* ZrTiCl8 in P2: PBE+D3(BJ) mean atomic volume 26.2 Å³ per atom
* Sn3Si3C4Ge2 in P3m1: rev-vdW-DF2 mean atomic volume 16.5 Å³ per atom
* tetragonal Ti3MoRuCo in P4mm, No. 99, -0.5% equibiaxial strain in (001): MACE-MPA-0 (machine-learned potential) mean atomic volume 14.5 Å³ per atom
* trigonal Ga6PAs5 in P3m1, No. 156: GFN1-xTB (tight binding) mean atomic volume 23.8 Å³ per atom
* rhombohedral HfZr3O8 in R-3m, No. 166, pressure: 5 GPa: PBE mean atomic volume 10.9 Å³ per atom
* cubic Co3NiSi8 in Pm-3m, No. 221, -1.5% equibiaxial strain in (110): PBE mean atomic volume 12.7 Å³ per atom
* SrZrPt2Bi2 in R3m, +1.5% biaxial strain in the (0001) plane: PET-MAD-S 1.6 (machine-learned potential) mean atomic volume 26.5 Å³ per atom
* rhombohedral PdAu in R-3m, No. 166, +0.75% equibiaxial strain in (0001): SevenNet-l3i5 (machine-learned potential) mean atomic volume 16.9 Å³ per atom
* In2ScAlN4 in R3m: PBEsol mean atomic volume 11.2 Å³ per atom
* rhombohedral Cd7S5Se2 in R3m, No. 160, -1% uniaxial deformation along [1-100]: PBEsol mean atomic volume 25.7 Å³ per atom
* wurtzite MgTe in P63mc, No. 186: PBEsol mean atomic volume 33.4 Å³ per atom [experiment: volume 33.00 Å³/atom (diffraction)]
* trigonal InGaP2 in P3m1, No. 156, -0.8% equibiaxial strain in (0001): PBEsol mean atomic volume 22.4 Å³ per atom
* 2H-Ag: PBE mean atomic volume 17.8 Å³ per atom [experiment: volume 17.81 Å³/atom (diffraction)]
* orthorhombic Fe3Co in Cmmm, No. 65, +0.8% uniaxial deformation along [100]: MACE-MPA-0 (machine-learned potential) mean atomic volume 11.8 Å³ per atom
* CuAu-ordered GaAlAs2 in P-4m2, No. 115: GFN1-xTB (tight binding) mean atomic volume 22.8 Å³ per atom
* tetragonal ZrBrCl in P4/nmm, No. 129: PET-OMat-S (machine-learned potential) mean atomic volume 24.0 Å³ per atom
* orthorhombic TiSi in Cmmm, No. 65: PBEsol mean atomic volume 14.1 Å³ per atom
* tetragonal Hf3TiO8 in I-42m, No. 121, -2.4% uniaxial deformation along [110]: PET-MAD-S 1.6 (machine-learned potential) mean atomic volume 10.9 Å³ per atom
* orthorhombic SnHg3S3Te in Pmm2, No. 25: PBEsol mean atomic volume 22.9 Å³ per atom
* trigonal Ag5HgSbO6 in P-31c, No. 163, -3.6% equibiaxial strain in (11-20): MACE-MPA-0 (machine-learned potential) mean atomic volume 14.9 Å³ per atom
* orthorhombic Fe2Co3Pt in Cmmm, No. 65, +1.6% equibiaxial strain in (100): PBEsol mean atomic volume 11.9 Å³ per atom
* GaIn5N6 in P3m1, -1.2% uniaxial strain along [0001]: GFN1-xTB (tight binding) mean atomic volume 16.5 Å³ per atom
* orthorhombic CoNi2Si6 in Immm, No. 71, -1% uniaxial deformation along [010]: PET-MAD-S 1.6 (machine-learned potential) mean atomic volume 12.6 Å³ per atom
* rhombohedral Ti2NbRu4Al in R-3m, No. 166, +0.8% equibiaxial strain in (11-20): PET-OMat-S (machine-learned potential) mean atomic volume 14.9 Å³ per atom
* bct Sn in I4/mmm: PET-OMAD-S (machine-learned potential) mean atomic volume 26.1 Å³ per atom [experiment: volume 29.51 Å³/atom (diffraction)]
* orthorhombic PtSi, +2% equibiaxial strain in (001): SevenNet-0 (machine-learned potential) mean atomic volume 15.7 Å³ per atom [experiment: unstrained PtSi (Pnma): volume 14.79 Å³/atom (diffraction)]
* tetragonal ThPt2Ge2 in P4/nmm, No. 129, +1% equibiaxial strain in (001): r2SCAN mean atomic volume 19.2 Å³ per atom
* monoclinic ZrWSb2O2 in Cm, No. 8: PBE mean atomic volume 22.3 Å³ per atom
* tetragonal AlNbO4 in P-4m2, No. 115: LDA mean atomic volume 9.5 Å³ per atom
* Bi2MnFeO6 in R3: PBEsol mean atomic volume 11.7 Å³ per atom
* trigonal InScN2 in P3m1, No. 156, P3m1 site ordering, fraction of unlike pairs = 25%: r2SCAN mean atomic volume 14.9 Å³ per atom
* rhombohedral LiScS2 in R-3m, No. 166, -2% equibiaxial strain in (0001): PBE mean atomic volume 17.5 Å³ per atom